| Formula | Space group | Case | Functional | Result | experiment |
|---|---|---|---|---|---|
| Cs₃InSb₂ | Ibam, No. 72 | - | r²SCAN+rVV10 | theoretical density 4.54 g/cm³; energy relative to competing phases -3 meV per atom; atomization energy per atom 2.36 eV/atom | - |
| CaHfH₄ | I4₁/amd, No. 141 | - | DFT-r2SCAN | second-highest principal plasma energy divided by the highest 1; solar absorptance of a flat surface 55 %; visible light transmittance of a film 10 nm thick 68 %; plasmonic figure of merit −ε′/ε″ at 633 nm 0.01; optical reflectance for 633 nm light 33 %; variation of reflectance R with polarisation at 633 nm 2 points | - |
| Sr₄Ti₃Nb₂O₁₅ (011̄2) | R3̄m, No. 166 | - | DFT-r2SCAN | surface energy γ 1.08 J m-2 | - |
| Cu13Mg6Co3RhSb3O26 | C2 | - | r²SCAN+U | theoretical density 5.74 g/cm³; energy relative to competing phases 18 meV per atom | - |
| Ba₃Sc₄O₉ | R3̄, No. 148 | - | DFT-r2SCAN | theoretical density 5.30 g/cm³; energy relative to competing phases -15 meV per atom; atomization energy per atom 6.51 eV/atom | - |
| Ir₄BeSi₂ | Pnma, No. 62 | - | DFT-r2SCAN | shear modulus 108 GPa; E-modulus 285 GPa | - |
| Ca₆La₆ScGa₆Al₆Hf₆SbO₄₈ (001) | P1, No. 1 | - | DFT-r2SCAN | surface energy γ 1.38 J m-2 | - |
| cubic iron diselenide | - | temperature: 300 | DFT-r2SCAN | lattice thermal conductivity along the c axis at 300 K (BTE, r2SCAN) 19.60 W/mK; r2SCAN isotope effect P = (κ_pure − κ_nat)/κ_nat on the lattice thermal conductivity at 300 K 20.5 % | FeSe2 (Pnnm): thermal conductivity = 7.96 W/(m K) (polycrystal, 99.7% dense, 300 K, less the electrons' part, laser flash) |
| Zn₂(BF₄)As | C2, No. 5 | - | r²SCAN+rVV10 | bulk modulus 31 GPa | - |
| TlSbTe₂ (thallium antimony telluride) | R3̄m, No. 166 | (213̄4) surface plane | r²SCAN+rVV10 | surface energy γ 0.36 J m-2 | - |
| KNaCu₆S₄ (101̄) | C2/m, No. 12 | - | r²SCAN+rVV10 | surface energy γ 0.56 J m-2 | - |
| MgFeF₄ | Cmmm, No. 65 | temperature: 300 | r²SCAN+U | four-phonon scattering fraction for heat-carrying modes at 300 K from the Boltzmann transport equation with r2SCAN+U 13.4 %; phonon mean free path at 50% cumulative lattice thermal conductivity at 300 K (BTE, r2SCAN+U) 14.2 nm | - |
| Sc₂Hf₄C₇ | I4/mmm, No. 139 | - | anisotropic Eliashberg theory in PBEsol | superconducting transition temperature from anisotropic Eliashberg theory 0.2 K | - |
| Sc₂NbC₂Se (0001) | P3̄m1, No. 164 | - | DFT-r2SCAN | surface energy γ 1.30 J m-2 | - |
| SnTe (tin monotelluride) | P6₃mc, No. 186 | - | HSEsol | volume 31.8 Å³/atom | SnTe (Fm-3m): volume = 31.55 Å³/atom (diffraction) |
| YCo₄Sn₃Sb₉ | R3, No. 146 | - | r²SCAN+rVV10 | net magnetic moment μ 0.00 μB per atom | - |